First-principles data

FeTeS in Pmn2_1, no. 31; MACE-MPA-0 (machine-learned potential) (remark: doubtful: it relaxed to a cell whose proportions differ from the given one's by over 8%); Hill-averaged shear modulus GH: 51.04 GPa; Hill-averaged Young's modulus: 125.6 GPa; isotropic Poisson ratio (VRH): 0.230; longitudinal sound speed in the polycrystalline material: 4.581 km s⁻¹; speed of sound (shear waves, polycrystal): 2.711 km s⁻¹; Debye temperature from elastic constants: 346.5 K
Mg3Zn2O5 in C2/m, no. 12; GGA-PBEsol; Hill-averaged shear modulus GH: 99.28 GPa; Hill-averaged Young's modulus: 249.4 GPa
IrNiGeSi in Pmn2_1, no. 31; PET-OMat-S (machine-learned potential); Hill-averaged shear modulus GH: 71.14 GPa; Hill-averaged Young's modulus: 186.6 GPa; isotropic Poisson ratio (VRH): 0.311; longitudinal sound speed in the polycrystalline material: 5.039 km s⁻¹; speed of sound (shear waves, polycrystal): 2.637 km s⁻¹; Debye temperature from elastic constants: 362.1 K
W4MoN5 in Amm2, no. 38; PET-OMAD-S (machine-learned potential); Hill-averaged shear modulus GH: 116.5 GPa; Hill-averaged Young's modulus: 314.7 GPa
SnSiGe2 in Cm, no. 8; GGA-PBE; Hill-averaged shear modulus GH: 39.56 GPa; Hill-averaged Young's modulus: 96.30 GPa; isotropic Poisson ratio (VRH): 0.217; empirical-model Hv: 5.974 GPa; longitudinal sound speed in the polycrystalline material: 4.810 km s⁻¹; speed of sound (shear waves, polycrystal): 2.891 km s⁻¹
Mn2FeCo5 in I4/mmm; MACE-MPA-0 (machine-learned potential); Hill-averaged shear modulus GH: 73.49 GPa; Hill-averaged Young's modulus: 193.2 GPa; frequency of the highest optical mode at Γ in the computed cell: 275.1 cm-1; isotropic Poisson ratio (VRH): 0.315; longitudinal sound speed in the polycrystalline material: 5.742 km s⁻¹; speed of sound (shear waves, polycrystal): 2.985 km s⁻¹
altaite (lead(II) telluride); rev-vdW-DF2; Hill-averaged shear modulus GH: 25.19 GPa; Hill-averaged Young's modulus: 62.87 GPa; C11: 116.3 GPa; C12: 4.25 GPa; C44: 13.77 GPa; isotropic Poisson ratio (VRH): 0.248; vs measured: shear modulus 21.1 GPa (rock salt, ultrasonic sound velocity), Young's modulus 56 GPa (cubic, 293 K, polycrystal average from single-crystal data), C11 107.95 GPa (single crystal, 303.2 K), C12 7 GPa (single crystal, 300 K), C44 13.22 GPa (rock salt, 300 K), Poisson's ratio 0.26
HfTiVN3 in P3m1, no. 156; PET-MAD-S 1.6 (machine-learned potential); Hill-averaged shear modulus GH: 144.1 GPa; Hill-averaged Young's modulus: 361.1 GPa; C11: 416.4 GPa; C12: 140.4 GPa; C13: 166.7 GPa; C33: 411.8 GPa
Re2SiGe in P21; PET-OMat-S (machine-learned potential); Hill-averaged shear modulus GH: 88.24 GPa; Hill-averaged Young's modulus: 232.8 GPa; isotropic Poisson ratio (VRH): 0.320; longitudinal sound speed in the polycrystalline material: 4.956 km s⁻¹; speed of sound (shear waves, polycrystal): 2.553 km s⁻¹; Debye temperature from elastic constants: 348.9 K
Sc2PBr3 in P4/mmm; PET-MAD-S 1.6 (machine-learned potential); Hill-averaged shear modulus GH: 38.76 GPa; Hill-averaged Young's modulus: 95.94 GPa; C11: 137.9 GPa; C12: 32.20 GPa; C13: 9.79 GPa; C33: 169.2 GPa
GaVC2 in P6_3mc, no. 186; PET-MAD-S 1.6 (machine-learned potential); Hill-averaged shear modulus GH: 63.86 GPa; Hill-averaged Young's modulus: 169.5 GPa; C11: 265.2 GPa; C12: 123.9 GPa; C13: 104.7 GPa; C33: 272.0 GPa
In2AlGaN4 in Pm, no. 6; GFN1-xTB (tight binding); Hill-averaged shear modulus GH: 36.49 GPa; Hill-averaged Young's modulus: 95.77 GPa; isotropic Poisson ratio (VRH): 0.312; empirical-model Hv: 5.511 GPa; longitudinal sound speed in the polycrystalline material: 4.988 km s⁻¹; speed of sound (shear waves, polycrystal): 2.607 km s⁻¹